DFT results

ordered Hf0.75Zr0.25N (space group Pm-3m) by DFT-PBE -> density of states within about 0.4 eV of the Fermi level 0.322 states/eV per atom, energy of mixing from HfN and ZrN in the Fm-3m structure 0.914 meV/atom, shear modulus (Hill average) 155.1 GPa, Young's modulus (Hill average) 389.6 GPa, Poisson's ratio (Hill average) 0.256, longitudinal speed of sound in a polycrystal 6.270 km/s
ordered Ta0.2Nb0.8N (space group P-6m2) by DFT-PBEsol -> density of states within about 0.4 eV of the Fermi level 0.148 states/eV per atom, shear modulus (Hill average) 232.4 GPa, Young's modulus (Hill average) 568.7 GPa, elastic constant C11 614.4 GPa, elastic constant C12 223.5 GPa, elastic constant C13 150.2 GPa
Ti8Si7Ge (space group C2/m), Ga substituting for Si (site 3 of 4), 1 in 14 by DFT-PBEsol -> density of states within about 0.4 eV of the Fermi level 0.607 states/eV per atom
BaMn2P2 (space group I4/mmm), Se substituting for P, 1 in 10 by DFT-PBEsol -> density of states within about 0.4 eV of the Fermi level 0.730 states/eV per atom, spin polarisation near the Fermi level -30.26 %, net spin moment of the cell 13.59 μB, largest spin moment on one atom 1.367 μB
Si3GeSn2 (space group P3m1), neutral Sn-on-Ge antisite defect, supercell size: 24 atoms by DFT-PBE -> density of states within about 0.4 eV of the Fermi level 0.046 states/eV per atom
Sn3SiGe2 (space group Imm2), As at the Ge position (next to 2 Ge and 2 Sn), 10% As-doped by DFT-PBEsol -> density of states within about 0.4 eV of the Fermi level 0.160 states/eV per atom
chromium disilicide (space group I4/mmm) by vdW-DF -> density of states within about 0.4 eV of the Fermi level 0.134 states/eV per atom
TaWMo2P4 (space group Cm), neutral P interstitial, supercell size: 24 atoms by DFT (LDA) -> density of states within about 0.4 eV of the Fermi level 0.464 states/eV per atom
TiZrCN (space group R3m), P at the C position, 1 in every 7 substituted by DFT-PBEsol -> density of states within about 0.4 eV of the Fermi level 0.310 states/eV per atom
ScTe (space group P63/mmc), Cl substituting for Te (site 1 of 2), 25% Cl by DFT-PBE -> density of states within about 0.4 eV of the Fermi level 0.843 states/eV per atom
TiIrO4 (space group Cmmm) by DFT-PBE -> density of states within about 0.4 eV of the Fermi level 0.369 states/eV per atom
SnSi4C3Ge2 (space group P3m1) by revTPSS -> density of states within about 0.4 eV of the Fermi level 0.138 states/eV per atom
ZrNi2 (space group Fd-3m), Ag substituting for Ni, 1 in 16 by DFT-PBEsol -> density of states within about 0.4 eV of the Fermi level 1.033 states/eV per atom
WVS2Se2 (space group P-6m2), neutral W vacancy, 24-atom cell by DFT (LDA) (remark: doubtful: the average over energy may be far from the value at the Fermi level itself, and can even change the other way) -> density of states within about 0.4 eV of the Fermi level 0.696 states/eV per atom
ScVSi2S2 (space group P4mm) by DFT-PBE -> density of states within about 0.4 eV of the Fermi level 0.452 states/eV per atom
L12 trinickel silicide by DFT (LDA) (remark: doubtful) -> density of states within about 0.4 eV of the Fermi level 0.541 states/eV per atom
TiTaSi4 (space group Amm2), Ge at the Si position (site 3 of 4), 12.5% Ge-doped by DFT-PBEsol -> density of states within about 0.4 eV of the Fermi level 0.418 states/eV per atom
Sc3SN2 (space group Immm) by DFT-PBEsol -> density of states within about 0.4 eV of the Fermi level 0.223 states/eV per atom, energy of mixing from ScS and ScN in the Fm-3m structure 110.9 meV/atom
W3GeSi5 (space group Fmm2), neutral W vacancy (next to 1 Ge and 9 Si), supercell size: 27 atoms by DFT-PBEsol -> density of states within about 0.4 eV of the Fermi level 0.177 states/eV per atom
L12 Ni3Fe (space group Pm-3m), Zn substituting for Fe, 12.5% Zn by DFT-PBEsol -> density of states within about 0.4 eV of the Fermi level 0.840 states/eV per atom, spin polarisation near the Fermi level -53.72 %, net spin moment of the cell 33.44 μB, largest spin moment on one atom 2.815 μB
Ti2CN (space group P4/mmm) by DFT (LDA) -> density of states within about 0.4 eV of the Fermi level 0.298 states/eV per atom, shear modulus (Hill average) 224.9 GPa, Young's modulus (Hill average) 543.1 GPa, energy of mixing from TiN and TiC in the Fm-3m structure -35.75 meV/atom, Poisson's ratio (Hill average) 0.207, longitudinal speed of sound in a polycrystal 10.61 km/s; vs experiment: Ti2CN (alloy, Fm-3m): Young's modulus = 430 GPa (sound velocity), Poisson's ratio = 0.17 (sound velocity)
ordered Si2.5Ge1.5C (space group Cm), Sn at the Ge position (site 2 of 3), 1 in every 9 substituted by DFT (r2SCAN) -> density of states within about 0.4 eV of the Fermi level 0.081 states/eV per atom
ScBiFe2O6 (space group R3), Zr at the Sc position, 1 in every 4 substituted by DFT (r2SCAN) (remark: not the ground state) -> density of states within about 0.4 eV of the Fermi level 0.151 states/eV per atom, spin polarisation near the Fermi level -100 %, net spin moment of the cell 39 μB, largest spin moment on one atom 3.806 μB
HfTaPtSe6, S substituting for Se (next to 1 Hf and 2 Ta) in a sheet, 1 in 18 by DFT (LDA) (remark: doubtful) -> density of states within about 0.4 eV of the Fermi level 0.358 states/eV per atom